{"compound": "Ti3Hf2C2N3", "space_group": "Cm", "system": "-4.5% biaxial strain in the (010) plane", "method": "SevenNet-0 (machine-learned potential)", "average volume per atom [A^3/atom]": 10}
{"compound": "PbZnSSe", "space_group": "P3m1", "system": "-3% uniaxial strain along [0001]", "method": "rev-vdW-DF2", "average volume per atom [A^3/atom]": 24}
{"compound": "ZnCl2", "system": "sheet", "method": "AM05", "valence band maximum below the vacuum level [eV]": 7.9}
{"compound": "GaN", "space_group": "P63/mmc", "method": "LDA (VWN)", "theoretical smallest direct gap [eV]": 1.669, "experiment": "GaN (wurtzite, P63mc): band gap 3.4 eV (optical)"}
{"compound": "CdMnCl4", "system": "2D sheet, +2% uniaxial strain in its plane, at right angles to a shortest lattice vector, other dimensions held", "method": "DFT-HSE06", "net magnetization [μ_B/atom]": 0.8}
{"compound": "ordered Zn3P1.5As0.5", "space_group": "R-3m", "method": "DFT-PBEsol", "average volume per atom [A^3/atom]": 18}
{"compound": "HfSi2N4", "space_group": "P2_1/m", "method": "GFN1-xTB (tight binding)", "remark": "doubtful", "directionally averaged hole effective mass (harmonic mean) [m_0]": 2.131}
{"compound": "ordered Hf0.5Ti0.5GeO4", "space_group": "C2/m", "system": "-1% biaxial strain in the (010) plane", "method": "DFT-HSE06", "theoretical E_gap [eV]": 3.1}
{"compound": "BaO", "space_group": "P4/nmm", "method": "DFT-r2SCAN", "directionally averaged hole effective mass (harmonic mean) [m_0]": 1.643}
{"compound": "Ge2SbBiTe5", "space_group": "P3m1", "method": "PET-MAD-S 1.6 (machine-learned potential)", "remark": "doubtful: it includes the strain energy of another functional's geometry", "enthalpy of formation [eV per atom]": -0.1}
{"compound": "FeCoPdNi", "space_group": "Pmmm", "method": "RPBE", "D(E) averaged from about 0.2 eV below to about 0.2 eV above EF [states/eV per atom]": 0.801, "spin polarisation in the vicinity of the Fermi level [%]": -62.66, "maximum site-projected spin moment [μ_B]": 3.043}
{"compound": "CoZnO2", "space_group": "Cm", "method": "PET-OMat-S (machine-learned potential)", "K0 [GPa]": 127}
{"compound": "zinc-blende AlAs", "space_group": "F-43m", "method": "mBJ", "electron band mass [m_0]": 0.36, "experiment": "electron mass 0.35 m_e (zincblende, X minimum)"}
{"compound": "InGaS2", "space_group": "P-6m2", "system": "on the lattice of InGaSe2", "method": "PBE+D3(BJ)", "remark": "without LO-TO splitting", "highest-frequency Γ mode without LO–TO splitting [cm^-1]": 300}
{"compound": "Mo9PtNiCu", "space_group": "P4mm", "method": "DFT-r2SCAN", "average volume per atom [A^3/atom]": 15}
{"compound": "epsilon-InSe", "system": "+3% biaxial strain in the (0001) plane", "method": "PBE+D3(BJ)", "average volume per atom [A^3/atom]": 30}
{"compound": "SrFe5O8", "space_group": "P4/m", "method": "PBE+U", "maximum site-projected spin moment [μ_B]": 4.160}
{"compound": "SnCdO2", "space_group": "P4mm", "system": "on the lattice of SnZnO2", "method": "HSE06@PBE", "theoretical E_gap [eV]": 1.0}
{"compound": "BiSbS3", "system": "2D sheet", "method": "DFT-PBEsol", "remark": "doubtful", "valence band maximum below the vacuum level [eV]": 6.1}
{"compound": "DyMo2Fe10", "space_group": "Immm", "method": "DFT-PBE", "lattice parameter a [Å]": 4.717, "lattice parameter b [Å]": 8.509, "cell parameter along the c axis [Å]": 8.571}
{"compound": "Mg3ZnCd2S3Se3", "space_group": "Cm", "system": "+3% uniaxial strain along [010]", "method": "DFT-PBE", "directionally averaged hole effective mass (harmonic mean) [m_0]": 0.414, "elastic strain energy [meV/atom]": 3.429, "axial stress under uniaxial loading (tensile positive) [GPa]": 1.493}
{"compound": "NbWMoSi6", "space_group": "Fmm2", "system": "+1.2% biaxial strain in the (001) plane", "method": "DFT-PBEsol", "average volume per atom [A^3/atom]": 14}
{"compound": "Au2S", "space_group": "Pn-3m", "method": "DFT-PBE", "remark": "doubtful", "average volume per atom [A^3/atom]": 25, "experiment": "volume 21.09 Å³/atom (diffraction)"}
{"compound": "rock-salt AgF", "space_group": "Fm-3m", "method": "DFT-PBEsol", "average volume per atom [A^3/atom]": 15, "experiment": "volume 14.89 Å³/atom (diffraction)"}
{"compound": "AsI3", "space_group": "R-3", "system": "at 2 GPa", "method": "rev-vdW-DF2", "electron band mass [m_0]": 0.35}
{"compound": "HAsSe3", "space_group": "R-3", "method": "PBE+D3(BJ)", "D(E) averaged from about 0.2 eV below to about 0.2 eV above EF [states/eV per atom]": 0.491}
{"compound": "BiSb3Se6", "system": "2D sheet", "method": "DFT-PBE", "mean nearest-neighbour (NN) spacing [Å]": 2.652, "thickness d from the bottommost to the topmost atom [Å]": 6.229, "lattice parameter a [Å]": 4.029, "lattice parameter b [Å]": 21.57, "mean first-shell distance ⟨R⟩ for the Se site [Å]": 2.722}
{"compound": "LiVF3", "space_group": "R-3", "system": "+1% biaxial strain in the (0001) plane, other dimensions held", "method": "DFT-PBEsol", "remark": "doubtful", "directionally averaged hole effective mass (harmonic mean) [m_0]": 6.232}
{"compound": "Hg4Te3Se", "space_group": "P-43m", "system": "on the lattice of Cd4Te3Se", "method": "DFT (LDA)", "mean nearest-neighbour (NN) spacing [Å]": 2.696, "Hg-site bond length averaged over the 4 nearest neighbours [Å]": 2.739}
{"compound": "KRbVF6", "space_group": "F-43m", "method": "PET-OMat-S (machine-learned potential)", "remark": "without LO-TO splitting", "highest-frequency Γ mode without LO–TO splitting [cm^-1]": 583}
{"compound": "Ti2CN", "space_group": "Pmmn", "system": "+0.8% uniaxial strain along [100]", "method": "GFN1-xTB (tight binding)", "average volume per atom [A^3/atom]": 10}
{"compound": "Pb2TiSnO6", "space_group": "Pmm2", "method": "DFT-PBEsol", "directionally averaged hole effective mass (harmonic mean) [m_0]": 0.559}